Calculated properties

DFT (r2SCAN) run on K2PtO4 (I4/mmm) finished: magnetic moment = 0.0 μB/atom
DFT (r2SCAN) run on Zr3VPd4Pb4(310) surface (P-43m) finished: surface energy = 1.4 J m⁻²
hybrid DFT (HSE06) run on Sr3O(OH)4 (P-3m1) finished: computed VBM–CBM gap = 5.0 eV
r2SCAN+U run on CsCr2OsO6 (Cmcm) (remark: the magnetic order is undecided) finished: magnetic moment = 0.0 μB/atom
the RPA on formation and cohesion (on r2SCAN's orbitals) run on MnHfF6 (Fm-3m) (remark: from α-Mn) finished: RPA energy of formation ΔEf = -3.55 eV per atom
r2SCAN+U+rVV10 run on Pb3TiO4 (Pm) finished: mean atomic volume = 17 A^3/atom
DFT (r2SCAN) run on Nb2MoO6 (P42/mnm) finished: maximum local magnetic moment = 1.05 μ_B, net magnetization = 0.00 T, ferromagnetic stabilization energy relative to the lowest competing magnetic order = -67 meV per magnetic atom
PBEsol+DMFT at 600 K with a fixed double counting, paramagnetic run on VPd5 (I41/amd), double counting: fixed, bands: pbesol, kelvin: 600 finished: DMFT bandgap Eg in the PM phase = 0.0 eV, DMFT mass enhancement 1/Z = 1.72, DMFT electronic specific heat coefficient per formula unit = 29.7 mJ/(mol K²), maximum persistent local magnetic moment along one axis in the paramagnetic state (DMFT) = 1.12 μ_B, largest equal-time local moment ⟨m_z²⟩^(1/2) from dynamical mean-field theory (DMFT) = 2.17 μ_B
DFT (r2SCAN) run on Fe6GeSi (P4/mmm) finished: heat of formation = -0.1 eV per atom
DFT (r2SCAN) run on zinc-blende MgSe (F-43m) finished: r2SCAN-calculated ε_inf = 4.24 [experiment: MgSe (rock-salt, Fm-3m): electronic permittivity 5.95]
r2SCAN+rVV10 run on Cu2MgGeSe4 (Pmn21) finished: heat of formation = -0.6 eV per atom
DFT (r2SCAN) run on SmGdCrNiSi4 (Pmmn), (001) surface finished: surface energy = 1.6 J m⁻²
r2SCAN+rVV10 run on SnMo2Se5 (P-1) finished: heat of formation = -0.7 eV per atom
DFT (r2SCAN) run on Ca3RuO5 (P-1) (remark: the magnetic order is undecided) finished: magnetic moment = 0.2 μB/atom
hybrid DFT (HSE06) run on MgCr3S4 (C2/c) finished: computed direct band gap = 1.88 eV
DFT (r2SCAN) run on K3SrF5 (P-6m2) finished: computed direct band gap = 5.31 eV
DFT-PBEsol run on Ti5Cu8Ga3 (Pm-3m) finished: mass per unit volume = 7.43 g/cm3, formation energy with respect to competing phases = 66 meV atom⁻¹, Fermi-level density of states = 0.55 per eV per atom
r2SCAN+rVV10 run on o-P2O5 finished: compression modulus = 50 GPa [experiment: P2O5 (amorphous): bulk modulus 24.8 GPa (293 K)]
r2SCAN+U run on Ca2VWO6 (P21/c) finished: compression modulus = 177 GPa
r2SCAN+rVV10 run on Ni2InSb3 (Pm) finished: mass per unit volume = 7.34 g/cm3, formation energy with respect to competing phases = 64 meV atom⁻¹, energy of cohesion = 3.66 eV per atom, Fermi-level density of states = 0.39 per eV per atom
r2SCAN+U run on Cu3V2O8 (P21/c) finished: mean atomic volume = 11 A^3/atom [experiment: volume 11.40 Å³/atom (diffraction)]
DFT (r2SCAN) run on RbBeNbO4 (Pna21) finished: computed VBM–CBM gap = 5.2 eV
DFT (r2SCAN) run on CsRbAu2 (Fm-3m) finished: magnetic moment = 0.0 μB/atom
DFT (r2SCAN) run on LuMn2Ge2 (I4/mmm) finished: modulus of rigidity (G) = 53 GPa, modulus of elasticity = 130 GPa
a learned potential, on a structure that the potential relaxed and DFT didn't run on Ni2AlSi (P63/mmc) finished: volume after relaxation with a machine-learning interatomic potential instead of DFT = 12.06 A^3/atom, E_f (MLIP energy and geometry, not DFT-relaxed) = -0.573 eV per atom, ΔE_MLIP vs. competing phases (MLIP-relaxed, not DFT-relaxed) = 12 meV atom⁻¹
HSE06 fit to orders run on FeOsO4 (P21212), transition: Néel finished: mean-field Néel temperature T_N from HSE06 energy mapping = 1166 K, Curie-Weiss temperature from HSE06 energy mapping = -817 K
r2SCAN+rVV10 run on Zn3Fe2Al4Te12 (Cm) finished: compression modulus = 31 GPa
r2SCAN+U run on ZnFeO2 (Pmc21) finished: computed direct band gap = 0.32 eV
DFT (r2SCAN) run on Ta2Os3IrAl2(211) surface (Pn-3m) finished: surface energy = 2.8 J m⁻²
DFT (r2SCAN) run on Cu4Ti3O8 (R-3m) finished: magnetic moment = 0.0 μB/atom
DFT (r2SCAN) run on cubic TaC, spin-paired calculation finished: mass per unit volume = 14.43 g/cm3, energy of cohesion = 8.47 eV per atom, Fermi-level density of states = 0.299 per eV per atom [experiment: TaC (NaCl type, Fm-3m): cohesive energy 8.49 eV per atom; TaC (face-centred cubic, Fm-3m): density 14.3 g/cm³]
r2SCAN+U run on MnFeF6 (P1) finished: computed direct band gap = 1.63 eV